r2SCAN gives LaSiTe₃ (space group P2₁/c) a volume of 32.9 Å3/atom.
a thermal average over PBEsol's bands (fitted to HSE06's) predicts that ZnCN₂ (zinc cyanamide) (space group I4̄2d) has a HSE06 conductivity effective mass of electrons of 0.795 mₑ.
Boltzmann equation in r²SCAN predicts that GaO₃Si (space group P3̄1m) has a ratio of coherence conductivity κc to total lattice thermal conductivity κL at 600 K (BTE with the r2SCAN functional) of 3.53 %, a κph anisotropy ratio (max/min, 600 K, r2SCAN-BTE) of 1.59, a r2SCAN BTE phonon thermal conductivity κph in the direction of poorest heat conduction at 600 K of 12.31 W/m-K, a mean ratio of phonon line width to phonon frequency at 600 K (DFT-BTE, r2SCAN) of 1.76 % and an average κL (r2SCAN, 600 K) of 17.12 W/m-K.
r2SCAN gives InTe₂ (space group Cmcm) a volume of 31.6 Å3/atom.
r²SCAN+rVV10 predicts that chalcopyrite GeSb₂Zn(101) (space group I4̄2d) has an E_surf of 0.74 J m⁻².
HSE06 gives O₆PbTi₂ (space group C2/m) an enthalpy of formation of -2.36 eV per atom.
r²SCAN+rVV10 gives CsHf₂Te₆ (space group Immm) a G of 21 GPa and an elastic modulus of 53 GPa.
Boltzmann equation in r²SCAN+rVV10 predicts that AsPSnZn (space group I2₁2₁2₁) has a ratio of coherence conductivity κc to total lattice thermal conductivity κL at 300 K (BTE with the r2SCAN functional) of 0.00 %, a lattice thermal conductivity anisotropy κ_max/κ_min at 300 K (dispersion-corrected r2SCAN) of 1.11, a minimum over directions of the lattice thermal conductivity (LTC) at 300 K using r²SCAN with a dispersion correction of 23.39 W/m-K, an average frequency-normalised phonon broadening at 300 K from r2SCAN including dispersion interactions of 0.9 % and a r2SCAN BTE lattice thermal conductivity at 300 K, averaged over x, y and z of 24.61 W/m-K. Measurements on AsPSnZn (alloy, I-42d) find a thermal conductivity of 2.3 W/(m K) (300 K, flash thermal diffusivity).
HSE06 gives AlCu₂GaS₄ (space group I4̄) a highest zone-centre vibrational wavenumber from HSE06, excluding the LO shift of 438 cm⁻¹, a HSE06 Raman efficiency of the most intense line between 150 and 450 cm⁻¹ of 1134.2 10⁻⁹ per cm and steradian, a total Raman dS/dΩ (HSE06, non-LO modes, 150–450 cm⁻¹) of 1954.9 10⁻⁹ per cm and steradian, a fraction of the full spectrum's integrated Raman intensity due to the strongest line from 150 to 450 cm⁻¹, calculated with HSE06 of 57 % and a HSE06 frequency of the most intense Raman mode in the 150–450 cm⁻¹ range of 311 cm⁻¹.
r2SCAN predicts that B2 zirconium cobalt (without spin polarization) has an enthalpy of formation of -0.12 eV per atom. As measured, ZrCo (Pm-3m) has a formation enthalpy of -0.371 eV/atom (298 K, direct synthesis calorimetry).
r2SCAN predicts that C₂Nb₂V (space group R3m) has a volume of 12.1 Å3/atom.
r2SCAN gives Al₂Ba₃N₄ (space group Pnna) a r2SCAN phonon thermal conductivity in the a direction at 300 K from Boltzmann transport theory of 1.77 W/m-K, a κph(300 K) parallel to b from the Peierls–Boltzmann equation at the r²SCAN level of 5.53 W/m-K, a lattice thermal conductivity along the c axis at 300 K (BTE, r2SCAN) of 1.69 W/m-K, a r2SCAN BTE mean free path Λ50 at 50% thermal conductivity accumulation at 300 K of 6.0 nm, an average LTC at 300 K excluding isotope scattering, from r2SCAN Boltzmann transport calculations of 3.05 W/m-K and a four-phonon scattering fraction for heat-carrying modes at 300 K from the Boltzmann transport equation with r2SCAN of 6.3 %.